Calculated properties

Task: estimate the PBEsol result for orthorhombic Fe2PtNi (Cmmm) ((010) biaxial strain, ε_∥ = +3%, ε_⊥ = 0).
Answer: mean nearest-neighbour distance 2.624 Å, shortest Fe nearest-neighbour distance 2.624 Å and maximum first-shell Fe–neighbour separation r_max 2.686 Å

Q: What does PBEsol give for CoAgAl2 (P4/mmm) (spins alternating (110) planes)?
A: The V/N is 13.6 A^3/atom.

Task: estimate the LDA result for a sheet of MoSeTe (under an in-plane biaxial strain of +1.5%) (remark: doubtful: the gap is so narrow that the bands may be crossed or inverted).
Answer: calculated lowest direct band-gap energy E_dir 0.256 eV

Q: What does r²SCAN give for a sheet of GeSSe (remark: doubtful)?
A: The VBM depth below vacuum is 6.12 eV.

Q: What does PET-MAD-S 1.6+D3(BJ) (machine-learned potential) give for Ba2ZnAs2 (Ibam)?
A: The V/N is 29.9 A^3/atom.
When Ba2ZnAs2 (Ibam) is measured, the volume is 30.14 Å³/atom (200 K, diffraction).

Q: What does PBEsol give for tetragonal ScTaPd6 (P4/mmm) (+4.5% axial strain in the [001] direction)?
A: The mean strain normal to the load axis is -1.279 %.

Q: What does SevenNet-l3i5 (machine-learned potential) give for orthorhombic Na3AgS2 (Ibam) (+1% (001) biaxial strain)?
A: The total energy per atom referenced to zero strain is 0.665 meV atom⁻¹ and the ⟨σ_∥⟩ (tension positive) is 0.448 GPa.

Task: estimate the r²SCAN result for CsYCrO4 (Pbcm).
Answer: magnetic moment per atom 0.00 μ_B/atom

Q: What does HSE06 give for a sheet of MoS2 (+3% uniaxial strain along a shortest lattice vector)?
A: The electron affinity χ is 4.20 eV.

Q: What does PBE+D3(BJ) give for hexagonal NbWSe4 (P-6m2) (-2.4% (0001) biaxial strain)?
A: The lattice constant a is 3.268 Å, the c is 12.77 Å, the D_calc is 8.335 g/cm3, the mean nearest-neighbour distance is 2.549 Å, the shortest W nearest-neighbour distance is 2.532 Å and the maximum first-shell W–neighbour separation r_max is 2.532 Å.

Q: What does PBE+rVV10L give for tetragonal TiNbCN (P4/mmm)?
A: The mean density of states in a window of roughly ±0.2 eV centred on E_F is 0.395 states/eV per atom and the average v_F is 6.982 10⁵ m/s.

Task: estimate the PBE result for monoclinic ordered Ga0.625Al0.375N (Cm) (+1.2% (001) biaxial strain).
Answer: CBM effective mass 0.21 m₀

Task: estimate the HSE06@PBE result for GeSiO4 (P321) (P321 order with 62% unlike pairs).
Answer: calculated electronic band gap 5.83 eV

Task: estimate the HSE06 result for orthorhombic Ba2TiSnO6 (Pmm2) (under 12 GPa pressure).
Answer: calculated lowest direct band-gap energy E_dir 4.006 eV

Task: estimate the PBE result for tetragonal Pb3ZrTi2O9 (P4/mmm).
Answer: CBM effective mass 0.77 m₀

Task: estimate the PBE result for Ti8CN3 (C222) (+2% biaxial strain in the (001) plane).
Answer: calculated electronic band gap 0.00 eV